Simulation summary

Ba1 Bi2 Zn2 in P-3m1, No. 164
functional: HSE06
remark: doubtful: it includes the strain energy of another functional's geometry
enthalpy of formation: -0.47 eV/atom

SrAgAsS4 in I-4
functional: SevenNet-0 (machine-learned potential)
enthalpy of formation: -0.61 eV/atom

Bi8 Pd1 Rh2 Zn1 in Cmmm, No. 65
functional: PBEsol
cell volume per atom: 25.4 A^3/atom

AgGa3AsPSe2 in P1
functional: M11
calculated bandgap energy: 5.60 eV

Cu2 Hg1 Se1 Si1 Te3 in Cm, No. 8, ordered Cm structure with 67% unlike-atom pairs
functional: PBEsol
cell volume per atom: 26.0 A^3/atom

Al1 Cu2 in I4/mmm, No. 139
functional: SevenNet-l3i5 (machine-learned potential)
C<sub>11</sub>: 112.3 GPa
C<sub>12</sub>: 136.5 GPa
C<sub>13</sub>: 116.1 GPa
C<sub>33</sub>: 180.2 GPa
C<sub>44</sub>: 56.74 GPa

Ca1 I2 in Pnma, No. 62
functional: HSE06
calculated bandgap energy: 4.82 eV
experimental value: Ca1 I2 (P-3m1): band gap = 6.0 eV

γ-glycine (C2H5NO2) in P31, at 4 GPa
functional: HSE06+D3
cell volume per atom: 6.9 A^3/atom
experimental value: C2H5NO2 (P31) at ambient pressure: volume = 7.78 Å³/atom (153 K, diffraction)

Ru1 Sc6 Se2 in P-62m, No. 189
functional: PBEsol
enthalpy of formation: -0.88 eV/atom

B1 Ge1 Li1 O4 in I-4, No. 82, +0.5% isotropic strain within the (110) plane
functional: PBEsol
lowest optical phonon frequency at Γ (imaginary shown as negative): 228.3 cm⁻¹
average ε<sub>∞</sub>: 3.047
polarization-averaged long-wavelength refractive index: 1.746
experimental value: unstrained B1 Ge1 Li1 O4 (I-4): refractive index = 1.6857 (at 589 nm, middle principal value)

Ga1 O4 Sb1 in P2/c, No. 13
functional: r2SCAN
Sb-site bond length averaged over the 6 nearest neighbours: 1.996 Å

Cu9 Mn2 Sb1 in P4/mmm, No. 123, under 4.5 GPa
functional: r2SCAN
net magnetic moment μ: 0.75 μB/atom

Au1 In1 Ni4 in C2/m, No. 12, constrained to the Pd<sub>4</sub>AuIn lattice
functional: r2SCAN
calculated bandgap energy: 0.00 eV

As1 C2 Ge1 W4 in P-6m2, No. 187
functional: HSE06
cell volume per atom: 13.2 A^3/atom

Co1 In3 Ni2 in P-3m1, No. 164
functional: PET-OMat-S (machine-learned potential)
enthalpy of formation: -0.01 eV/atom

Ni5 Zn1 in Cmmm, No. 65, uniaxially strained by +1.5% along [100]
functional: PBEsol
net magnetic moment μ: 0.33 μB/atom

Cr1 O6 Sn2 in P4<sub>2</sub>/mnm, No. 136, uniaxially strained by -0.8% along [110]
functional: PBEsol
calculated bandgap energy: 0.00 eV

Li2 O7 Si3 in Pbcm, No. 57, uniaxially strained by +1.6% along [100]
functional: PBEsol
cell volume per atom: 12.1 A^3/atom
experimental value: unstrained Li2 O7 Si3 (Pbcm): volume = 11.95 Å³/atom (298 K, diffraction)

Cu1 Fe1 Hf2 in P4/mmm, No. 123
functional: r2SCAN-L
cell volume per atom: 16.1 A^3/atom

Co3 Fe1 Mn1 Ni3 in Cccm, No. 66, -1% isotropic strain within the (001) plane
functional: MEAM (force field)
total energy per atom referenced to zero strain: 1.786 meV per atom
mean in-plane stress (negative in compression): -2.576 GPa

Hg2ZnSeTe2 in P3m1, at 6 GPa
functional: TASK
remark: doubtful
k at 589 nm: 0.565

As2 La1 Li3 in P-3m1, No. 164
functional: HSE12
cell volume per atom: 19.1 A^3/atom

Nb1 S1 Se2 Te3 Zr2 in Cm, No. 8
functional: HSE06+D3(BJ)
cell volume per atom: 24.1 A^3/atom

Pb2Cd3SnS6 in P3m1
functional: r2SCAN
average electron effective mass: 0.22 m₀